Computed values

- ordered Mg$_{0.25}$Cd$_{0.5}$Zn$_{0.25}$Se [P$\bar{4}$2m, tetragonal]: HSE06 V/N 26.8 A^3/atom
- LaCS [C2/m, monoclinic]: HSE06 theoretical band-gap energy 2.59 eV
- GaAl3SbAs3 [P3m1]: GW (G0W0 from HSE06) theoretical direct gap E$_{g}$,dir 1.149 eV
- In5NP2As2 [R3m], -2.4% biaxial strain in the (0001) plane, other dimensions held: r²SCAN strain energy per atom 14.96 meV per atom, average in-plane stress (σ$_{xx}$ + σ$_{yy}$)/2 (tensile > 0) -4.266 GPa
- GaAl$_{2}$BSb$_{4}$ [P3m1, trigonal]: HSE06 (remark: doubtful: it includes the strain energy of another functional's geometry) formation enthalpy 0.03 eV/atom
- CaBeZn2S4 [P3m1]: LC-ωPBE V/N 20.2 A^3/atom
- Cd4SnSe5 [Imm2]: r²SCAN electron effective mass 0.58 mₑ
- Cu$_{3}$Pt [I4/mmm, tetragonal]: WC formation enthalpy -0.11 eV/atom; vs experiment: Cu3Pt (Pm-3m): formation enthalpy -43.2 kJ/mol, or -0.112 eV per atom